Simulation summary

GFN1-xTB (tight binding) run on Al7P4As3 in R3m finished: average volume per atom = 21 A^3/atom
HSE06 run on AgPS in Pnma, at 2 GPa finished: average volume per atom = 20 A^3/atom
r2SCAN+D3(BJ) run on C12H8O4S4 in C2221 finished: average volume per atom = 11 A^3/atom; vs lab value: volume = 11.22 Å³/atom (293 K, diffraction)
PET-OMat-S (machine-learned potential) run on RhFeP2 in P21/m finished: average volume per atom = 13 A^3/atom
HSE06+D3 run on C2H8ClN5O in P-1 finished: average volume per atom = 10 A^3/atom; vs lab value: volume = 9.67 Å³/atom (120 K, diffraction)
N12 run on Ga2ScAl3N4P2 in Cm, +1% biaxial strain in the (001) plane finished: average volume per atom = 14 A^3/atom
PET-MAD-S 1.6 (machine-learned potential) run on Ti2Mo2CN in Imm2 finished: average volume per atom = 12 A^3/atom
r2SCAN run on ordered Hf2In0.5Ga0.5 in Cmmm, +1.2% uniaxial strain along [010] finished: average volume per atom = 21 A^3/atom
r2SCAN run on In5GaAl2N2P6 in Cm, -2% uniaxial strain along [001] finished: average volume per atom = 21 A^3/atom
r2SCAN run on Ir7Al in Fm-3m finished: average volume per atom = 14 A^3/atom
r2SCAN+D3(BJ) run on C28H32CdO9 in C2, at 1.5 GPa finished: average volume per atom = 8 A^3/atom; vs lab value: C28H32CdO9 (C2) at ambient pressure: volume = 9.73 Å³/atom (295 K, diffraction)
r2SCAN run on Mo2Ni in I4/mcm, -0.8% biaxial strain in the (001) plane finished: average volume per atom = 14 A^3/atom
r2SCAN run on Fe2Ru9Cu in P4/mmm, -0.75% biaxial strain in the (001) plane (remark: doubtful) finished: average volume per atom = 13 A^3/atom
PET-MAD-S 1.6 (machine-learned potential) run on Zr5Ru4Co in P4/mmm, at 9 GPa finished: average volume per atom = 16 A^3/atom
HSE06+D3(BJ) run on SnSSe in P2 finished: average volume per atom = 27 A^3/atom
r2SCAN+rVV10 run on C14H16Cu2N8S4 in P-1, at 1 GPa finished: average volume per atom = 10 A^3/atom; vs lab value: C14H16Cu2N8S4 (P-1) at ambient pressure: volume = 11.05 Å³/atom (100 K, diffraction)